Computed values

crystal & space group & system & method & remark & top zone-centre optical mode [cm-1] & experiment \\
\hline
NbP & I41md & - & PET-OMAD-S (machine-learned potential) & without LO-TO splitting & 373 & highest zone-centre phonon 391 cm⁻¹ (single crystal, Raman at room temperature) \\
Co$_7$Mn & P4/mmm, no. 123 & - & MEAM (force field) & without LO-TO splitting & 245 & - \\
rock-salt NaBr & Fm-3m & - & DFT-PBE & without LO-TO splitting & 126 & NaBr (Fm-3m): highest zone-centre phonon 135 cm⁻¹ (film, far-infrared transmission) \\
InSn & C2/m, no. 12 & on the lattice of AgIn & revPBE & without LO-TO splitting & 199 & - \\
rock-salt NiO & - & at 15 GPa & rigid-ion Morse (force field) & without LO-TO splitting & 432 & NiO (Fm-3m): highest zone-centre phonon 399 cm⁻¹ (at room temperature, by infrared reflectivity, on a single crystal) \\
ordered Ga$_{0.5}$Al$_{0.5}$N & P3m1, no. 156 & +2% biaxial strain in the (0001) plane, other dimensions held & DFT-PBE & without LO-TO splitting & 725 & - \\
Pd$_3$Ca$_2$Ba$_2$ZnO$_8$ & P4/mmm, no. 123 & - & MACE-MPA-0 (machine-learned potential) & without LO-TO splitting & 760 & - \\
Cu$_2$O & Pn$\bar{3}$m, no. 224 & +1.5% uniaxial strain along [001], other dimensions held & rigid-ion Morse (force field) & without LO-TO splitting & 680 & unstrained Cu2O (Pn-3m): highest zone-centre phonon 79 meV (Γ4- (Γ15-) mode) \\
Hf$_2$N$_2$S & P6$_3$/mmc, no. 194 & - & DFT-PBE & without LO-TO splitting & 626 & - \\
rock-salt GaN & - & -4.5% biaxial strain in the (001) plane & PBE+D2 & without LO-TO splitting & 434 & unstrained GaN (F-43m): highest zone-centre phonon 552 cm⁻¹ \\
GaAl$_2$Sc$_3$N$_6$ & Pmm2, no. 25 & - & MACE-MPA-0 (machine-learned potential) & without LO-TO splitting & 673 & - \\
CuNiCo$_2$ & P$\bar{6}$m2, no. 187 & - & SevenNet-0 (machine-learned potential) & without LO-TO splitting & 290 & - \\
rhombohedral Sb & R-3m & +2% uniaxial strain along [11-20] & DFT-r2SCAN & without LO-TO splitting & 154 & unstrained Sb (rhombohedral beta-antimony, R-3m): highest zone-centre phonon 150.1 cm⁻¹ (Raman microscopy) \\
ordered AlP$_{0.75}$Sb$_{0.25}$ & Cm, no. 8 & on the lattice of Ga4P3Sb & DFT-r2SCAN & without LO-TO splitting & 445 & - \\
Hf$_2$BiKO$_6$ & C2/m, no. 12 & - & MACE-MPA-0 (machine-learned potential) & without LO-TO splitting & 731 & - \\
TiZrN$_2$I$_2$ & Pmm2, no. 25 & - & DFT (LDA) & without LO-TO splitting & 682 & - \\
SnZrO3 & Pm-3m & at 5 GPa & BLYP & without LO-TO splitting & 552 & - \\
AgSbI$_4$ & P3m1, no. 156 & - & PBE+D3(BJ) & without LO-TO splitting & 164 & - \\
zinc-blende AlP & F-43m & -1.5% uniaxial strain along [110] & DFT (LDA) & without LO-TO splitting & 450 & unstrained AlP (zincblende, F-43m): zone-centre TO phonon 54.5 meV \\
BaSrAl8 & Cmmm & - & SevenNet-0 (machine-learned potential) & without LO-TO splitting & 295 & - \\
CdZnC$_2$O$_6$ & R$\bar{3}$, no. 148 & - & r2SCAN+D3(BJ)-ATM & without LO-TO splitting & 1413 & - \\
HfTiMo2Si4 & Pm & - & PET-OMat-S (machine-learned potential) & without LO-TO splitting & 423 & - \\
FeBi$_2$ScO$_6$ & R3, no. 146 & - & DFT-PBEsol & not the ground state; without LO-TO splitting & 633 & - \\
graphite (C) & P6$_3$/mmc, no. 194 & -0.5% biaxial strain in the (0001) plane & rev-vdW-DF2 & without LO-TO splitting & 1596 & unstrained C (graphite, P63/mmc): highest zone-centre phonon 1588 cm⁻¹ (E1u infrared-active mode, infrared spectroscopy) \\
BaTiO3 & Amm2 & +0.75% uniaxial strain along [001] & DFT-PBEsol & without LO-TO splitting & 529 & unstrained BaTiO3 (Amm2): highest zone-centre phonon 532 cm⁻¹ (Raman scattering) \\
alpha-Co & P6$_3$/mmc, no. 194 & +2.4% biaxial strain in the (0001) plane & DFT-r2SCAN & doubtful: the result may have an error that comes from the set-up or the analysis; without LO-TO splitting & 123 & - \\
TiHfCN & P4/mmm & +1% biaxial strain in the (001) plane & DFT-PBE & without LO-TO splitting & 618 & - \\
ZnCd$_5$S$_2$Se$_4$ & P3m1, no. 156 & - & Stillinger-Weber (force field) & without LO-TO splitting & 371 & - \\
TiSiO$_4$ & P2, no. 3 & - & MACE-MPA-0+D3(BJ) (machine-learned potential) & without LO-TO splitting & 1097 & - \\
AgInCl4 & C2/m & - & PET-OMAD-S+D3(BJ) (machine-learned potential) & without LO-TO splitting & 295 & - \\
WNb2 & P-3m1 & -0.5% biaxial strain in the (0001) plane & PET-OMAD-S (machine-learned potential) & without LO-TO splitting & 192 & - \\
ordered Sn$_{0.25}$Si$_{0.75}$ & P$\bar{4}$m2, no. 115 & - & DFT-PBE & without LO-TO splitting & 443 & - \\